PBEsol run on CsLaGe2O6 (P4/mmm) finished: average DOS within approximately ±0.2 eV of the Fermi level = 0.141 states/eV per atom
r2SCAN run on Ti2Sb (P6_3/mmc, #194) finished: average DOS within approximately ±0.2 eV of the Fermi level = 1.194 states/eV per atom
PBEsol run on V3RhPt4 (Amm2, #38), 4 GPa finished: average DOS within approximately ±0.2 eV of the Fermi level = 0.990 states/eV per atom
r2SCAN run on L21 MnPd2In, under biaxial strain of +1% in the (001) plane finished: average DOS within approximately ±0.2 eV of the Fermi level = 0.413 states/eV per atom, average band velocity magnitude at EF = 8.479 10⁵ m/s, spin polarization P close to the Fermi level = -17.44 %, max. atomic spin moment ms = 4.309 μB, orbital magnetic moment of the most magnetic element = 0.006 μB, strain energy = 0.525 meV per atom; vs experimental value: unstrained MnPd2In (Fm-3m): ordered moment 4.3 μB (for Mn, by neutron diffraction)
PBEsol run on Mg4HfAg5 (P4/mmm) finished: average DOS within approximately ±0.2 eV of the Fermi level = 0.476 states/eV per atom
r²SCAN+rVV10 run on Ni2Ag2In5Bi (P3m1, #156), under biaxial strain of +3% in the (0001) plane finished: average DOS within approximately ±0.2 eV of the Fermi level = 0.395 states/eV per atom, strain energy = 12.29 meV per atom, mean in-plane stress (negative in compression) = 3.157 GPa
HSE06 run on Au2NiSn (R3m, #160), +5.4% shear, axes [1-100] and [0001] finished: average DOS within approximately ±0.2 eV of the Fermi level = 0.380 states/eV per atom, average band velocity magnitude at EF = 8.618 10⁵ m/s, strain energy = 2.033 meV per atom, shearing stress = 0.731 GPa
BLYP run on shandite Co3Sn2S2 finished: average DOS within approximately ±0.2 eV of the Fermi level = 0.500 states/eV per atom, spin polarization P close to the Fermi level = 69.82 %, max. atomic spin moment ms = 0.371 μB; vs experimental value: ordered moment 0.32 μB (rhombohedral shandite-type, kagome Co layers, single crystal, for Co, 2 K, bulk magnetization)
r2SCAN run on RuCoCuAl (P4mm, #99), +3% shear, axes [001] and [110] finished: average DOS within approximately ±0.2 eV of the Fermi level = 0.729 states/eV per atom, average band velocity magnitude at EF = 3.231 10⁵ m/s, spin polarization P close to the Fermi level = -63.59 %, max. atomic spin moment ms = 1.400 μB, strain energy = 5.027 meV per atom, shearing stress = 4.391 GPa
WC run on Co2AlSi2 (P-3m1, #164) finished: average DOS within approximately ±0.2 eV of the Fermi level = 0.294 states/eV per atom
TM run on monoclinic Pt3Si, under biaxial strain of -3% in the (100) plane finished: average DOS within approximately ±0.2 eV of the Fermi level = 0.302 states/eV per atom
HSE06 run on VRuNiSi3 (Pmm2, #25) finished: average DOS within approximately ±0.2 eV of the Fermi level = 0.336 states/eV per atom